Calculated properties

## Al1 N2 Sc1 (P4/mmm), -0.8% biaxial strain in the (100) plane
PET-OMAD-S+D3(BJ) (machine-learned potential) results
volume: 9.5 Å³/atom

## cubic ReO3 (Pm-3m), +1% biaxial strain in the (110) plane
TPSS results
volume: 13.8 Å³/atom
measured: unstrained ReO3 (Pm-3m): volume 13.02 Å³/atom (diffraction)

## Li3 S5 Se1 V3 (Cm), -0.75% biaxial strain in the (001) plane
PBEsol results
volume: 14.7 Å³/atom

## HfZrGe2O8 (I-4), at 5 GPa
PBE results
volume: 10.5 Å³/atom

## In4 S3 Se1 (P3̄m1), +1% biaxial strain in the (0001) plane
r2SCAN+D3(BJ) results
volume: 27.6 Å³/atom

## CaTiMoO6 (P312), +1% uniaxial strain along [0001]
PET-MAD-S 1.6 (machine-learned potential) results
volume: 12.6 Å³/atom

## Ni (Fm-3m)
r²SCAN results
volume: 10.5 Å³/atom
measured: volume 10.94 Å³/atom (diffraction)

## Lu1 O3 Y1 (P3m1)
PBE results
volume: 13.4 Å³/atom

## Al1 Bi1 Ga1 In1 Sb4 (C2)
PBEsol results
volume: 33.6 Å³/atom

## zinc monoselenide (ZnSe) (P6₃/mmc)
PBE+D3(BJ) results
volume: 18.6 Å³/atom
measured: ZnSe (F-43m): volume 22.55 Å³/atom (diffraction)

## Ga2 In1 N7 Sc2 Y2 (Imm2)
MACE-MPA-0 (machine-learned potential) results
volume: 12.2 Å³/atom

## Cd1 S1 Se1 Sn1 (Pmm2)
PBE results
volume: 32.1 Å³/atom

## La1 Mg1 O4 Y1 (I4mm)
PBE results
volume: 13.0 Å³/atom

## Mo2 Se8 Ta1 W1 (Pmm2), +1.5% biaxial strain in the (010) plane
PBE+D3(BJ) results
volume: 20.6 Å³/atom

## A15 Nb₃Ga
PET-OMAD-S (machine-learned potential) results
volume: 16.8 Å³/atom
measured: volume 17.21 Å³/atom (diffraction)

## bcc elemental barium
PBE results
volume: 63.5 Å³/atom
measured: volume 62.50 Å³/atom (5 K, diffraction)

## Co1 Ni2 Ru1 Si8 (P4/mmm)
PBE results
volume: 13.7 Å³/atom

## AuO2 (Fmmm), +3% biaxial strain in the (001) plane
rev-vdW-DF2 results
volume: 17.1 Å³/atom

## Ge1 Si1 (Cm)
GFN1-xTB (tight binding) results
volume: 23.1 Å³/atom

## O10 P2 Sr1 V2 (Fdd2)
PBE+U results
volume: 11.9 Å³/atom
measured: volume 11.50 Å³/atom (293 K, diffraction)

## zinc-blende cadmium(II) sulfide (F4̄3m)
Stillinger-Weber (force field) results
volume: 24.8 Å³/atom
measured: volume 24.81 Å³/atom (diffraction)

## Hg1 Y1 (Pm3̄m)
LDA results
volume: 23.6 Å³/atom
measured: volume 24.96 Å³/atom (diffraction)

## Pb2ZrTiO6 (Cm)
MACE-MPA-0+D3(BJ) (machine-learned potential) results
volume: 14.0 Å³/atom

## NbSi5C3Ge3 (P3m1), +1.2% biaxial strain in the (0001) plane
GFN1-xTB (tight binding) results
volume: 16.8 Å³/atom

## FeCo2Ni (C2/m)
PBE results
volume: 11.2 Å³/atom

## NbO2 (Fm-3m)
LDA results
volume: 9.7 Å³/atom
measured: NbO2 (I41/a): volume 11.59 Å³/atom (diffraction)

## Al1 Ga3 P4 (P3m1)
GFN1-xTB (tight binding) results
volume: 22.2 Å³/atom

## Ca1 La1 O6 Sn2 (R32)
MACE-MPA-0 (machine-learned potential) results
volume: 13.9 Å³/atom

## Mg1 O4 Sn1 Zn1 (Imma), +1% biaxial strain in the (001) plane
SevenNet-0 (machine-learned potential) results
volume: 12.3 Å³/atom

## Ag1 Bi1 (Fm3̄m)
r²SCAN results
volume: 25.7 Å³/atom

## As1 Bi1 Fe2 K1 (I4mm), +1.5% biaxial strain in the (100) plane
MACE-MPA-0 (machine-learned potential) results
volume: 22.7 Å³/atom

## Cu1 In5 O8 (F4̄3m)
PBE results
volume: 13.8 Å³/atom